Experimentally, V2AlC (P63/mmc) has a shear modulus of 116 GPa (polycrystal, ultrasonic speeds of sound), a Young's modulus of 283 GPa (211 MAX phase) and a Poisson's ratio of 0.2 (211 MAX phase). Within r²SCAN+rVV10, V₂AlC MAX phase is found to have an isotropic shear modulus of 140 GPa, a Young's modulus (isotropic average) of 338 GPa, a ν (polycrystalline) of 0.203, a C11 of 359 GPa, a C12 of 90.8 GPa and a C13 of 113 GPa.
When LaRu4Sb12 (Im-3) is measured, the C11 is 167.6 GPa (single crystal, 77 K, ultrasound). LaRu₄Sb₁₂ (Im-3, #204) was studied in r²SCAN+D4, where its isotropic shear modulus equals 57.6 GPa, its Young's modulus (isotropic average) equals 147 GPa, its ν (polycrystalline) equals 0.273, its C11 equals 215 GPa, its C12 equals 53.9 GPa and its C13 equals 53.9 GPa.
In the lab, ZrNiSn (F-43m) shows a shear modulus of 75.1 GPa (half-Heusler, isotropic polycrystal, printed as c44, RUS), a Young's modulus of 187.7 GPa (half-Heusler, polycrystal, RUS) and a Poisson's ratio of 0.262 (half-Heusler, polycrystal, RUS). Within GGA-PBE, half-Heusler ZrNiSn (F-43m, #216) is found to have an isotropic shear modulus of 73.1 GPa, a Young's modulus (isotropic average) of 183 GPa, a ν (polycrystalline) of 0.250, a C11 of 233 GPa, a C12 of 66.6 GPa and a C13 of 66.6 GPa.
In experiments on KMgF3 (Pm-3m), the shear modulus is 48.86 GPa (cubic perovskite, 298 K, Hill average of single-crystal elastic constants, ultrasonic pulse), the Poisson's ratio is 0.233 (cubic perovskite, 293 K, Hill average of single-crystal elastic constants, ultrasonic pulse), the C11 is 138.5 GPa (298 K, ultrasonic pulse superposition) and the C12 is 44.1 GPa (298 K, ultrasonic pulse superposition). Within MS2, perovskite KMgF3 (Pm-3m) is found to have an isotropic shear modulus of 50.3 GPa, a Young's modulus (isotropic average) of 124 GPa, a ν (polycrystalline) of 0.231, a C11 of 146 GPa, a C12 of 42.0 GPa and a C13 of 42.0 GPa.
In experiments on MnAl2O4 (Fd-3m), the shear modulus is 88.7 GPa (single crystal, Brillouin scattering), the C11 is 271.3 GPa (single crystal, Brillouin scattering) and the C12 is 164.8 GPa (single crystal, Brillouin scattering). MnAl2O4 spinel (Fd-3m) was studied in LDA, where its isotropic shear modulus equals 77.5 GPa, its Young's modulus (isotropic average) equals 207 GPa, its ν (polycrystalline) equals 0.335, its C11 equals 295 GPa, its C12 equals 166 GPa and its C13 equals 166 GPa.
In the lab, Ti2AlC (P63/mmc) shows a shear modulus of 118.8 GPa (300 K, resonant ultrasound spectroscopy), a Young's modulus of 277 GPa (MAX phase) and a Poisson's ratio of 0.19. Ti₂AlC MAX phase (P6₃/mmc, #194) was studied in r²SCAN, where its isotropic shear modulus equals 123 GPa, its Young's modulus (isotropic average) equals 289 GPa, its ν (polycrystalline) equals 0.172, its C11 equals 325 GPa, its C12 equals 65.7 GPa and its C13 equals 62.1 GPa.
CuSiO₃·H₂O (R-3, #148) was studied in BEEF-vdW, where its isotropic shear modulus equals 37.2 GPa, its Young's modulus (isotropic average) equals 97.3 GPa, its ν (polycrystalline) equals 0.308, its C11 equals 135 GPa, its C12 equals 62.9 GPa and its C13 equals 55.1 GPa.
When BN (F-43m) is measured, the shear modulus is 405 GPa (cubic (c-BN)), the Young's modulus is 850 GPa (cubic, ceramic, 298 K), the Poisson's ratio is 0.12 (cubic), the C11 is 820 GPa (cubic, 298 K) and the C12 is 190 GPa. Within optB86b-vdW, BN (F-43m) is found to have an isotropic shear modulus of 382 GPa, a Young's modulus (isotropic average) of 856 GPa, a ν (polycrystalline) of 0.119, a C11 of 780 GPa, a C12 of 172 GPa and a C13 of 172 GPa.
zircon GdVO₄ was studied in vdW-DF2, where its isotropic shear modulus equals 44.5 GPa, its Young's modulus (isotropic average) equals 119 GPa, its ν (polycrystalline) equals 0.331, its C11 equals 213 GPa, its C12 equals 39.3 GPa and its C13 equals 75.4 GPa.
As measured, InP (F-43m) has a shear modulus of 34 GPa, a Young's modulus of 86 GPa, a Poisson's ratio of 0.36, a C11 of 101.1 GPa and a C12 of 56.1 GPa (zincblende, 300 K). zinc-blende InP (F-43m) was studied in HSE06+D3, where its isotropic shear modulus equals 35.9 GPa, its Young's modulus (isotropic average) equals 93.1 GPa, its ν (polycrystalline) equals 0.296, its C11 equals 107 GPa, its C12 equals 60.8 GPa and its C13 equals 60.8 GPa.
Experiment gives NdB6 (Pm-3m) a C11 of 469 GPa (single crystal, 200 K, ultrasonic) and a C12 of 73 GPa (single crystal, 200 K, ultrasonic). NdB₆ (Pm-3m, #221) was studied in PBE0, where its isotropic shear modulus equals 111 GPa, its Young's modulus (isotropic average) equals 278 GPa, its ν (polycrystalline) equals 0.248, its C11 equals 489 GPa, its C12 equals 30.7 GPa and its C13 equals 30.7 GPa.
Within AM05, pyrite-type MnS₂ is found to have an isotropic shear modulus of 106 GPa, a Young's modulus (isotropic average) of 260 GPa, a ν (polycrystalline) of 0.232, a C11 of 383 GPa, a C12 of 51.6 GPa and a C13 of 51.6 GPa.
2H-SnS₂ was studied in HSEsol, where its isotropic shear modulus equals 17.1 GPa, its Young's modulus (isotropic average) equals 41.6 GPa, its ν (polycrystalline) equals 0.214, its C11 equals 131 GPa, its C12 equals 33.0 GPa and its C13 equals 3.9 GPa.
Experiment gives Nb (Im-3m) a shear modulus of 37.5 GPa (bcc), a Young's modulus of 103 GPa (bcc, 298 K), a Poisson's ratio of 0.38, a C11 of 247.4 GPa (bcc, single crystal, ultrasonic) and a C12 of 133 GPa (bcc). bcc Nb was studied in rVV10, where its isotropic shear modulus equals 34.8 GPa, its Young's modulus (isotropic average) equals 97.7 GPa, its ν (polycrystalline) equals 0.405, its C11 equals 241 GPa, its C12 equals 135 GPa and its C13 equals 135 GPa.
Measurements on CaO (Fm-3m) find a shear modulus of 81 GPa, a Young's modulus of 200 GPa (ceramic), a Poisson's ratio of 0.21 (isotropic average of measured elastic constants), a C11 of 224 GPa (lime, single crystal, 298 K) and a C12 of 57.7 GPa (lime, single crystal, 298 K). Within BLYP, B1 CaO is found to have an isotropic shear modulus of 72.0 GPa, a Young's modulus (isotropic average) of 175 GPa, a ν (polycrystalline) of 0.214, a C11 of 190 GPa, a C12 of 57.8 GPa and a C13 of 57.8 GPa.
Experiment gives ErPdSb (F-43m) a Young's modulus of 123 GPa (half-Heusler, polycrystal, PEM). half-Heusler ErPdSb was studied in SCAN, where its isotropic shear modulus equals 55.6 GPa, its Young's modulus (isotropic average) equals 142 GPa, its ν (polycrystalline) equals 0.278, its C11 equals 175 GPa, its C12 equals 72.8 GPa and its C13 equals 72.8 GPa.
In experiments on CaMgSiO4 (Pnma), the shear modulus is 55.2 GPa (monticellite (olivine), single crystal, 298 K, isotropic average). CaMgSiO₄ olivine was studied in LDA, where its isotropic shear modulus equals 60.0 GPa, its Young's modulus (isotropic average) equals 154 GPa, its ν (polycrystalline) equals 0.283, its C11 equals 163 GPa, its C12 equals 86.2 GPa and its C13 equals 68.9 GPa.
In the lab, BiCuOSe (P4/nmm) shows a Young's modulus of 78.8 GPa (polycrystal, 298 K, ultrasonic pulse echo) and a Poisson's ratio of 0.25. BiCuOSe (P4/nmm, #129) was studied in r²SCAN, where its isotropic shear modulus equals 33.2 GPa, its Young's modulus (isotropic average) equals 88.4 GPa, its ν (polycrystalline) equals 0.329, its C11 equals 155 GPa, its C12 equals 64.7 GPa and its C13 equals 61.2 GPa.
Experimentally, InN (P63mc) has a C12 of 104 GPa (298 K). Experimentally, InN (P63mc) has a C11 of 225 GPa (film, grazing-incidence inelastic x-ray scattering) and a C13 of 108 GPa (film, grazing-incidence inelastic x-ray scattering). hexagonal InN was studied in r²SCANh, where its isotropic shear modulus equals 59.6 GPa, its Young's modulus (isotropic average) equals 157 GPa, its ν (polycrystalline) equals 0.321, its C11 equals 234 GPa, its C12 equals 115 GPa and its C13 equals 95.6 GPa.
Experiment gives Ca3Fe2Si3O12 (Ia-3d) a shear modulus of 90 GPa (andradite garnet), a C11 of 289 GPa (andradite, garnet, single crystal, 298 K, 96 mol% andradite) and a C12 of 92 GPa (andradite, garnet, single crystal, 298 K, 96 mol% andradite). Within PBE+D3, Ca₃Fe₂Si₃O₁₂ (Ia-3d, #230) is found to have an isotropic shear modulus of 78.4 GPa, a Young's modulus (isotropic average) of 199 GPa, a ν (polycrystalline) of 0.267, a C11 of 256 GPa, a C12 of 85.5 GPa and a C13 of 85.5 GPa.
When Ti (P63/mmc) is measured, the shear modulus is 44.8 GPa (polycrystal, 298 K), the Young's modulus is 110 GPa (hcp), the Poisson's ratio is 0.34 (>99% purity), the C11 is 162.4 GPa (single crystal, 300 K), the C12 is 90 GPa (single crystal) and the C13 is 69 GPa (α, hexagonal close-packed, single crystal, 298 K, adiabatic). hexagonal close-packed Ti was studied in PBE+D3, where its isotropic shear modulus equals 49.5 GPa, its Young's modulus (isotropic average) equals 131 GPa, its ν (polycrystalline) equals 0.320, its C11 equals 190 GPa, its C12 equals 88.7 GPa and its C13 equals 82.3 GPa.
Within HSE06+D3, SmScO₃ (Pnma, #62) is found to have an isotropic shear modulus of 95.2 GPa, a Young's modulus (isotropic average) of 244 GPa, a ν (polycrystalline) of 0.283, a C11 of 331 GPa, a C12 of 127 GPa and a C13 of 141 GPa.
Within r²SCAN, perovskite NaOsO₃ is found to have an isotropic shear modulus of 99.1 GPa, a Young's modulus (isotropic average) of 248 GPa, a ν (polycrystalline) of 0.253, a C11 of 299 GPa, a C12 of 75.1 GPa and a C13 of 150 GPa.
As measured, NiSi (Pnma) has a Young's modulus of 132 GPa (average in polycrystalline thin film). MnP-type NiSi was studied in HSE06+D3, where its isotropic shear modulus equals 99.4 GPa, its Young's modulus (isotropic average) equals 256 GPa, its ν (polycrystalline) equals 0.286, its C11 equals 325 GPa, its C12 equals 195 GPa and its C13 equals 95.2 GPa.